Calculations on Sr5Fe5O14 (space group Pmmm) with r²SCAN+U yield a cell volume per atom of 12.0 Å3/atom.
Calculations on LiEu2 (space group I4/mmm) with DFT (r2SCAN) yield a cell volume per atom of 35.9 Å3/atom.
Calculations on orthorhombic NiVO4 (space group #74) with r²SCAN+U yield a cell volume per atom of 9.9 Å3/atom.
Calculations on tetragonal La2IrPt3Ga4 (space group #115) with DFT (r2SCAN) yield a cell volume per atom of 19.3 Å3/atom.
With DFT (r2SCAN), we obtain for UOs2 (space group P63/mmc) a cell volume per atom of 17.7 Å3/atom. In experiments on UOs2 (Fd-3m), the volume is 17.68 Å³/atom (diffraction).
With r²SCAN+rVV10, we obtain for monoclinic Y6AuTe5 (space group #12) a cell volume per atom of 28.9 Å3/atom.
Calculations on AgPtInO4 (space group Imma) with DFT (r2SCAN) yield a cell volume per atom of 13.5 Å3/atom.
With r²SCAN+rVV10, we obtain for triclinic C10H10O6 (space group #2) a cell volume per atom of 8.6 Å3/atom. Experimentally, it has a volume of 9.31 Å³/atom (296 K, diffraction).
Calculations on rhombohedral dilithium chromate (space group #148) with DFT (r2SCAN) yield a cell volume per atom of 12.4 Å3/atom. In experiments on it, the volume is 12.68 Å³/atom (diffraction).
With r²SCAN+rVV10, we obtain for SrLa2AlN (space group P4/mmm) a cell volume per atom of 26.9 Å3/atom.
Calculations on hexagonal SrRh6Si4 (space group #187) with DFT (r2SCAN) yield a cell volume per atom of 14.7 Å3/atom.
With r²SCAN+rVV10, we obtain for monoclinic BiBr2Cl (space group #12) a cell volume per atom of 34.1 Å3/atom.
With DFT (r2SCAN), we obtain for hexagonal MgV4GaC2 (space group #187) a cell volume per atom of 12.5 Å3/atom.
Calculations on tetragonal ScGeTaO6 (space group #102) with DFT (r2SCAN) yield a cell volume per atom of 11.0 Å3/atom.
Calculations on orthorhombic LiPdF3 (space group #71) with DFT (r2SCAN) yield a cell volume per atom of 12.3 Å3/atom.
Calculations on monoclinic RuTe8Cl2 (space group #15) with r²SCAN+rVV10 yield a cell volume per atom of 29.5 Å3/atom.
With DFT (r2SCAN), we obtain for cubic Cu4AuIn (space group #216) a cell volume per atom of 14.0 Å3/atom.
With DFT (r2SCAN), we obtain for orthorhombic La2Pd9Al (space group #65) a cell volume per atom of 18.3 Å3/atom.
With r²SCAN+U, we obtain for rhombohedral LiVF3 (space group #161) a cell volume per atom of 10.9 Å3/atom.
Calculations on Mo3MnB4 (space group Pm) with DFT (r2SCAN) yield a cell volume per atom of 10.0 Å3/atom.
With DFT (r2SCAN), we obtain for monoclinic TlPu2F8 (space group #12) a cell volume per atom of 15.7 Å3/atom.
With DFT (r2SCAN), we obtain for tetragonal ordered ZnGa0.5Al0.5 (space group #123) a cell volume per atom of 15.5 Å3/atom.
With DFT (r2SCAN), we obtain for cubic V2Fe21B6 (space group #225) a cell volume per atom of 10.4 Å3/atom.
With DFT (r2SCAN), we obtain for tetragonal Hf2Fe2CoIrAl2 (space group #115) a cell volume per atom of 13.9 Å3/atom.